Q: What does PBEsol give for HfBaGe2O7 (Imma, #74)?
A: The a-axis length is 6.797 Å, the unit-cell parameter b is 7.233 Å, the lattice parameter c is 10.45 Å, the mass density is 7.411 g/cm3 and the ⟨dNN⟩ is 1.981 Å.

Task: estimate the HSE06@PBE result for carbon (C) (Fd-3m, #227) (pressurized to 9 GPa).
Answer: calculated band gap 5.3 eV
Experimentally, C (diamond, Fd-3m) at ambient pressure has a band gap of 5.48 eV (298 K).

Task: estimate the PBEsol result for ThCN (C2/m, #12) (+2% (100) biaxial strain).
Answer: softest optical mode frequency at q = 0 (negative if unstable) 94.04 cm⁻¹, average ε∞ 7.425 and isotropically averaged refractive index n(λ → ∞) 2.725

Q: What does r²SCAN give for AlGa2AsSb2 (P3m1, #156)?
A: The harmonic mean of the directional hole effective masses is 0.121 m0, the Voigt–Reuss–Hill shear modulus is 37.66 GPa, the Young's modulus (Voigt–Reuss–Hill average) is 93.36 GPa, the C11 is 116.6 GPa and the C12 is 34.74 GPa.

Q: What does PBEsol give for a nanosheet of indium(II) sulfide (InS)?
A: The a-axis length is 3.842 Å, the ⟨dNN⟩ is 2.517 Å, the vertical height h between the lowest and highest atoms is 5.157 Å, the distance from sulfur to the closest atom in its first coordination shell is 2.517 Å and the largest S–ligand distance in the first coordination shell is 2.517 Å.

Q: What does LDA give for Al2CuTi (P4/mmm, #123) (in the unit cell of CoCuAl2)?
A: The average DOS within approximately ±0.2 eV of the Fermi level is 0.403 states/eV per atom and the Fermi-surface average of vF is 5.170 10⁵ m/s.

Task: estimate the PET-MAD-S 1.6 (machine-learned potential) result for SnPbSi (P3m1).
Answer: Voigt–Reuss–Hill shear modulus 17.97 GPa, Young's modulus (Voigt–Reuss–Hill average) 47.41 GPa, C11 62.03 GPa, C12 27.15 GPa, C13 35.04 GPa and C33 82.17 GPa

Q: What does GFN1-xTB (tight binding) give for SnTi3O8 (C2/m, #12)?
A: The electron effective mass is 1.12 m0.

Task: estimate the HSE06 result for In4GaAlAs6 (P3m1) (+1.6% biaxial strain in the (0001) plane).
Answer: calculated minimum direct energy gap 0.690 eV

Task: estimate the PBEsol result for InAsNi2O6 (R3, #146).
Answer: mass density 6.552 g/cm3, ⟨dNN⟩ 1.926 Å, a-axis length 5.078 Å, lattice parameter c 13.72 Å and mean As-site bond distance (CN = 6) 1.883 Å

Q: What does vdW-DF-cx give for V2Sn2S7Se (Cm) (spins ferromagnetic)?
A: The volume per atom is 22 Å^3/atom.

Q: What does optB88-vdW give for PtHfS4 (P2/m, #10) (+1.6% (001) biaxial strain) (remark: doubtful: the k-points may have missed a band edge, or a crossing of bands)?
A: The electron effective mass is 0.46 m0.

Task: estimate the SCAN result for MoVSSeTe2 (P3m1, #156) (pressurized to 0.5 GPa).
Answer: average DOS within approximately ±0.4 eV of the Fermi level 0.201 states/eV per atom, spin polarisation near the Fermi level -22.98 % and largest atomic spin magnetic moment 1.006 Bohr magnetons

Task: estimate the WC result for HgCdSSe (P3m1, #156) (uniaxial strain ∥ [11-20]: +0.75%).
Answer: calculated band gap 0.0 eV

Q: What does MACE-MPA-0+D3(BJ) (machine-learned potential) give for NaLiNb2Se6 (R3)?
A: The softest optical mode frequency at q = 0 (negative if unstable) is 30.77 cm⁻¹.

Q: What does PBEsol give for TiV2NbO8 (Pm) (-2% biaxial strain in the (010) plane)?
A: The average DOS within approximately ±0.4 eV of the Fermi level is 0.371 states/eV per atom, the spin polarisation near the Fermi level is 68.46 %, the largest atomic spin magnetic moment is 1.131 Bohr magnetons, the E_strain is 9.660 meV atom⁻¹ and the average of the two in-plane principal stresses (tension taken as positive) is -4.445 GPa.

Q: What does PBE give for Re2WO9 (P4/mmm, #123)?
A: The heat of formation is -1.9 eV per atom.

Q: What does LDA give for ZrMoS4 (P-6m2)?
A: The calculated band gap is 0.0 eV.

Q: What does GFN1-xTB (tight binding) give for titanium(III) nitride (TiN) (uniaxial strain ∥ [111]: -1.2%) (remark: without LO-TO splitting)?
A: The top zone-centre optical mode is 291 cm⁻¹.

Task: estimate the PBEsol result for Nb5TiCN5 (P3m1, #156) (pressurized to 8 GPa).
Answer: volume per atom 10 Å^3/atom

Task: estimate the PBE result for Al4B3P7 (Cm, #8).
Answer: calculated band gap 0.9 eV

Q: What does vdW-DF-cx give for BaSrHf2O6 (Amm2)?
A: The calculated band gap is 3.6 eV.

Task: estimate the PBEsol result for cubic perovskite potassium metatantalate (+0.8% (111) biaxial strain).
Answer: calculated minimum direct energy gap 2.626 eV
When unstrained KTaO3 (Pm-3m) is measured, the smallest direct gap is 4.15 eV (295 K, spectroscopic ellipsometry).

Task: estimate the WC result for zinc-blende AlP (F-43m).
Answer: harmonic mean of the directional hole effective masses 0.339 m0